{"compound": "Fe₂TeO₆ (iron tellurate)", "space_group": "P4₂/mnm, no. 136", "experiment": "ordered moment 4.19 μB (powder, for Fe, 4.2 K, neutron diffraction)", "method": "PBE", "remark": "not the ground state", "density of states within about 0.4 eV of the Fermi level [states/eV per atom]": 0.484, "spin polarisation near the Fermi level [%]": -41.55, "largest spin moment on one atom [μB]": 2.432}
{"compound": "CsBaSb₄", "space_group": "Pm, no. 6", "system": "neutral Cs-on-Ba antisite, 36-atom host supercell", "method": "PBE", "density of states within about 0.4 eV of the Fermi level [states/eV per atom]": 0.396}
{"compound": "TaW₂MoS₈", "space_group": "Pmm2, no. 25", "system": "Ga-on-W substitution (site 1 of 2), substituted fraction x = 1/4", "method": "PBE+D3(BJ)", "density of states within about 0.4 eV of the Fermi level [states/eV per atom]": 0.243}
{"compound": "Ti₂NbAl₉", "space_group": "C2/m, no. 12", "method": "PBE", "density of states within about 0.4 eV of the Fermi level [states/eV per atom]": 0.349}
{"compound": "GaAlNAs", "space_group": "P3m1", "method": "LDA", "density of states within about 0.4 eV of the Fermi level [states/eV per atom]": 0.104}
{"compound": "WP (tungsten phosphide)", "space_group": "P6̄m2, no. 187", "system": "B-on-P substitution, substituted fraction x = 1/18", "method": "PBEsol", "density of states within about 0.4 eV of the Fermi level [states/eV per atom]": 0.396}
{"compound": "Ta₂VB₆", "space_group": "R3̄m, no. 166", "system": "Nb-on-vanadium substitution, substituted fraction x = 1/4", "method": "PBE", "density of states within about 0.4 eV of the Fermi level [states/eV per atom]": 0.384}
{"compound": "Ga₂Al₂N₃P", "space_group": "P3m1, no. 156", "system": "S-on-P substitution, substituted fraction x = 1/4", "method": "PBE+D3(BJ)", "density of states within about 0.4 eV of the Fermi level [states/eV per atom]": 0.102}
{"compound": "ZrNbC₂", "space_group": "R3̄m, no. 166", "system": "W-on-Nb substitution, substituted fraction x = 1/7", "method": "r2SCAN", "density of states within about 0.4 eV of the Fermi level [states/eV per atom]": 0.293}
{"compound": "Ti₃Nb₃Al₂C₄", "space_group": "P3̄m1, no. 164", "system": "neutral C vacancy defect (next to 6 Nb), 48-atom host supercell", "method": "PBE", "density of states within about 0.4 eV of the Fermi level [states/eV per atom]": 0.355}
{"compound": "SiC (silicon carbide)", "space_group": "Cm, no. 8", "method": "PBEsol+D3(BJ)", "density of states within about 0.4 eV of the Fermi level [states/eV per atom]": 0.134}
{"compound": "LaIrGe", "space_group": "I4₁md, no. 109", "system": "Pb-on-Ir substitution, substituted fraction x = 1/10", "method": "r²SCAN+rVV10", "density of states within about 0.4 eV of the Fermi level [states/eV per atom]": 0.650}
{"compound": "HfZr₂N₃", "space_group": "P3̄m1, no. 164", "method": "r2SCAN", "density of states within about 0.4 eV of the Fermi level [states/eV per atom]": 0.254}
{"compound": "Sn₂Si₂CGe₃", "space_group": "Pmm2, no. 25", "method": "LDA", "density of states within about 0.4 eV of the Fermi level [states/eV per atom]": 0.137}
{"compound": "SrAu₅", "space_group": "P6/mmm, no. 191", "system": "Cs-on-Sr substitution, 25% Cs-doped", "method": "PBEsol", "density of states within about 0.4 eV of the Fermi level [states/eV per atom]": 0.345}
{"compound": "GaNb4Se8", "space_group": "F-43m", "method": "PBEsol", "remark": "doubtful", "density of states within about 0.4 eV of the Fermi level [states/eV per atom]": 0.470}
{"compound": "GeSi8C3", "space_group": "P3m1", "system": "neutral C vacancy (site 1 of 3), 36-atom cell", "method": "GFN1-xTB (tight binding)", "density of states within about 0.4 eV of the Fermi level [states/eV per atom]": 0.216}
{"compound": "monoclinic barium bismuthate", "space_group": "C2/m, no. 12", "system": "Pb-on-Bi substitution (site 1 of 2), 25% Pb-doped", "method": "r2SCAN", "density of states within about 0.4 eV of the Fermi level [states/eV per atom]": 0.104}
{"compound": "WGe", "space_group": "P213", "system": "P substituting for Ge, 12.5% P", "method": "PBE", "density of states within about 0.4 eV of the Fermi level [states/eV per atom]": 0.602}
{"compound": "Hf₂CN", "space_group": "R3̄m, no. 166", "system": "-0.5% biaxial strain in the (0001) plane ({111} of the parent cubic lattice)", "method": "LAK", "density of states within about 0.4 eV of the Fermi level [states/eV per atom]": 0.209}
{"compound": "CuAl2-type AgIn₂", "system": "neutral interstitial N, 24-atom host supercell", "method": "PBEsol", "density of states within about 0.4 eV of the Fermi level [states/eV per atom]": 0.391}
{"compound": "Cu", "space_group": "I4/mmm", "system": "neutral Cu vacancy, under -0.8% of biaxial strain in the (001) plane, 27-atom cell", "method": "PBE", "remark": "doubtful", "density of states within about 0.4 eV of the Fermi level [states/eV per atom]": 0.310}
{"compound": "Ga₂Al₂N₃As", "space_group": "P3m1, no. 156", "system": "Fe-on-Ga substitution (4-fold site), substituted fraction x = 1/8", "method": "PBE", "density of states within about 0.4 eV of the Fermi level [states/eV per atom]": 0.170, "spin polarisation near the Fermi level [%]": -53.70, "net spin moment of the cell [μB]": 3.857, "largest spin moment on one atom [μB]": 3.264}
{"compound": "Hf₂ZrTaO₈", "space_group": "Amm2, no. 38", "system": "neutral interstitial Ta, 24-atom host supercell", "method": "PBEsol", "remark": "doubtful", "density of states within about 0.4 eV of the Fermi level [states/eV per atom]": 0.282}